First-principles data

According to LDA, PbCdSSe (space group Pmm2) has a lowest optical phonon at the zone centre (negative if imaginary) of 26.15 cm⁻¹.
At the MACE-MPA-0 (machine-learned potential) level, a sheet of HfSSe shows a lowest optical phonon at the zone centre (negative if imaginary) of 115.7 cm⁻¹.
According to PBE, CdZnS₂ (cadmium zinc sulfide) (space group P3m1) has a lowest optical phonon at the zone centre (negative if imaginary) of 53.12 cm⁻¹.
At the PBE level, PZT 50/50 (space group P4mm) shows a lowest optical phonon at the zone centre (negative if imaginary) of 46.17 cm⁻¹, a mean electronic relative permittivity of 6.171, a long-wavelength refractive index (mean over directions) of 2.484 and a birefringence (extraordinary less ordinary index) of -0.085. When PbZr0.5Ti0.5O3 (alloy, P4mm) is measured, the refractive index is 2.54 (film, ellipsometry at 633 nm). When PbZr0.5Ti0.5O3 (perovskite, P4mm) is measured, the electronic permittivity is 5.64 (film, spectroscopic ellipsometry).
According to MACE-MPA-0 (machine-learned potential), InCuAl2O4 (space group P-6m2) has a lowest optical phonon at the zone centre (negative if imaginary) of 61.42 cm⁻¹.
At the PBE level, a 2D sheet of tungsten disulphide (uniaxially strained by +1% along a shortest lattice vector) shows a lowest optical phonon at the zone centre (negative if imaginary) of 279.2 cm⁻¹.
According to PBEsol, TiNbRu2 (space group Fm-3m) (at 5 GPa) has a lowest optical phonon at the zone centre (negative if imaginary) of 187.4 cm⁻¹.
At the MACE-MPA-0 (machine-learned potential) level, Hf₃TiS₈ (hafnium titanium sulfide) (space group Pmm2) shows a lowest optical phonon at the zone centre (negative if imaginary) of 35.68 cm⁻¹.
According to MACE-MPA-0 (machine-learned potential), GeO₆Ti₂ (space group C222) has a lowest optical phonon at the zone centre (negative if imaginary) of -50.59 cm⁻¹.
At the PET-OMAD-S (machine-learned potential) level, GeSbSr (space group R3) shows a lowest optical phonon at the zone centre (negative if imaginary) of -44.45 cm⁻¹.
At the MACE-MPA-0 (machine-learned potential) level, Hf2ZrTiN4 (space group P2/m) shows a lowest optical phonon at the zone centre (negative if imaginary) of 85.38 cm⁻¹.
According to PBEsol, La2ReO5 (space group P4/n) has a lowest optical phonon at the zone centre (negative if imaginary) of 66.63 cm⁻¹.
According to PBEsol, AgLaO₂ (silver lanthanum oxide) (space group R-3m) (constrained to the NaLaO₂ lattice) has a lowest optical phonon at the zone centre (negative if imaginary) of -39.24 cm⁻¹.
According to PET-OMat-S (machine-learned potential), L12 Au₃Ni has a lowest optical phonon at the zone centre (negative if imaginary) of 77.97 cm⁻¹.
At the PBEsol level, rock-salt tantalum monocarbide (space group Fm-3m) (biaxially strained by -2.4% in the (001) plane) shows a lowest optical phonon at the zone centre (negative if imaginary) of 523.7 cm⁻¹.
According to MACE-MPA-0 (machine-learned potential), Co₃Ge₂SiZr₃ (space group P-6) has a lowest optical phonon at the zone centre (negative if imaginary) of 95.33 cm⁻¹.
According to PET-OMAD-S (machine-learned potential), beta-tin silicon (space group I4₁/amd) (biaxially strained by +2% in the (001) plane) has a lowest optical phonon at the zone centre (negative if imaginary) of 128.7 cm⁻¹.
At the PBEsol level, β-silicon nitride (biaxially strained by +1.5% in the (11-20) plane) shows a lowest optical phonon at the zone centre (negative if imaginary) of 170.8 cm⁻¹, a mean electronic relative permittivity of 4.343 and a long-wavelength refractive index (mean over directions) of 2.084. In the lab, Si3N4 (β, P63/m) shows a refractive index of 2.05 (at 589 nm, least principal value, depends strongly on additives or impurities). In the lab, unstrained Si3N4 (P63/m) shows an electronic permittivity of 4.
At the PBEsol level, BaSrZr₂O₆ (barium strontium zirconium oxide) (space group Amm2) shows a lowest optical phonon at the zone centre (negative if imaginary) of -34.90 cm⁻¹.
According to MACE-MPA-0 (machine-learned potential), Co₂PdNi intermetallic (space group P-6m2) has a lowest optical phonon at the zone centre (negative if imaginary) of 95.68 cm⁻¹.
At the PET-OMat-S (machine-learned potential) level, WZrN2 (space group Pmma) shows a lowest optical phonon at the zone centre (negative if imaginary) of 88.08 cm⁻¹.
According to MACE-MPA-0+D3(BJ) (machine-learned potential), CdHgTe₂ (cadmium mercury telluride) (space group P3m1) (external pressure of 4 GPa) has a lowest optical phonon at the zone centre (negative if imaginary) of 11.00 cm⁻¹.
At the PET-OMAD-S (machine-learned potential) level, Bi₃Br₂Ca₆Cl (space group P31m) shows a lowest optical phonon at the zone centre (negative if imaginary) of 35.29 cm⁻¹.
According to PET-MAD-S 1.6 (machine-learned potential), SrIn₂P₂ (strontium indium phosphide) (space group P6₃/mmc) has a lowest optical phonon at the zone centre (negative if imaginary) of 34.84 cm⁻¹.